Calculated properties

Hg3STe2 [Cmc21]; HISS; calculated band gap 0.4 eV
InAl3As4 [Pmm2], Hg substituting for Al (site 2 of 2), 1 in 12; HSE06; calculated widest gap near the Fermi level 1.641 eV; calculated gap between filled and empty levels 0.000 eV
Ca3Au6Si2Ge4 [Fmm2]; LDA (remark: doubtful: it includes the strain energy of another functional's geometry); formation energy -0.5 eV per atom
Ni7RhPd2 [C2]; PBEsol; volume 12 Å³ per atom
LuAuSi (11-20) [P-6m2], thickness t = 8.5 Å; PBEsol; density of states within about 0.2 eV of the Fermi level 0.565 states/eV per atom
ZrOsAs (10-10) [P-62m], thickness t = 17.0 Å; r2SCAN; density of states within about 0.2 eV of the Fermi level 0.499 states/eV per atom
TaWSe3Te [Imm2]; r2SCAN+rVV10; lattice constant a 3.433 Å; lattice constant b 26.83 Å; lattice constant c 5.940 Å
SrBi2O6 [P-31m]; evGW0@r2SCAN; calculated widest gap near the Fermi level 3.398 eV; calculated gap between filled and empty levels 3.398 eV [experiment: optical gap 1.93 eV (diffuse reflectance)]
KIO3 [R3c], cadmium substitutional on potassium, substituted fraction x = 1/6; LDA; calculated widest gap near the Fermi level 2.444 eV; calculated gap between filled and empty levels 0.000 eV [experiment: undoped KIO3 (P1): optical gap 4.02 eV (single crystal, 298 K, optical absorption edge)]
NbMoS4 [Pmmn]; HSE06+D3(BJ); density of states within about 0.4 eV of the Fermi level 0.307 states/eV per atom
LiH3Si2O6 [Fdd2]; r2SCAN; density 2.265 g/cm³; mean distance to the nearest neighbour 1.380 Å; lattice constant a 15.16 Å; lattice constant b 18.14 Å; lattice constant c 6.916 Å
PrRu4P12 [Im-3], neutral phosphorus on the ruthenium site, 34 atoms per supercell; PBEsol; mean outward shift of the defect site's first shell of neighbours 0.085 Å; largest shift of a host atom 0.141 Å
MgY2Rh3 [P-3m1]; r2SCAN; formation energy -0.8 eV per atom
MnFe2Ge [Fm-3m], (110) surface, 7.9 Å film; PBEsol (remark: doubtful); density of states within about 0.2 eV of the Fermi level 1.078 states/eV per atom; spin polarisation near the Fermi level 50.44 %; largest spin moment on one atom 2.875 μB
YZnGe [P63/mmc], gallium substitutional on zinc, substituted fraction x = 1/12; BEEF-vdW; density of states within about 0.4 eV of the Fermi level 0.276 states/eV per atom
LaScO3 (11-20) [P-6m2], thickness t = 17.8 Å; HSE06; electron affinity 3.8 eV
ScCo4Zn [F-43m], magnesium substitutional on zinc, substituted fraction x = 1/4; r2SCAN; density of states within about 0.4 eV of the Fermi level 0.853 states/eV per atom; spin polarisation near the Fermi level -53.62 %; net spin moment of the cell 23.34 μB; largest spin moment on one atom 1.758 μB
BaO2 [Immm]; HSE06; volume 18 Å³ per atom [experiment: BaO2 (I4/mmm): volume 16.52 Å³/atom (diffraction)]
Ca2Pt2In3Ga [Cm], hafnium substitutional on calcium (next to 3 Ga, 7 In and 3 Pt), substituted fraction x = 1/8; HSE06; density of states within about 0.4 eV of the Fermi level 0.343 states/eV per atom
Sc2Ga3AlN6 (100) [C2/m], thickness t = 4.5 Å; MACE-MPA-0 (machine-learned potential); surface energy 1.8 J/m²
MgLu2TiO6 [P21/c]; SevenNet-l3i5 (machine-learned potential); lowest optical phonon at the zone centre (negative if imaginary) 64.09 cm⁻¹
Ti5RhCo4 [P4/mmm]; PBEsol; lattice constant a 2.926 Å; lattice constant c 15.25 Å; density 7.352 g/cm³; mean distance to the nearest neighbour 2.557 Å; shortest distance between two atoms 2.541 Å
CdAl2SnO6 [R3], thallium substitutional on cadmium, substituted fraction x = 1/7; r2SCANh; calculated widest gap near the Fermi level 2.469 eV; largest spin moment on one atom 0.284 μB
BeZn3S2Se2 (11-20) [R3m], thickness t = 5.7 Å; r2SCAN; ionization potential 6.2 eV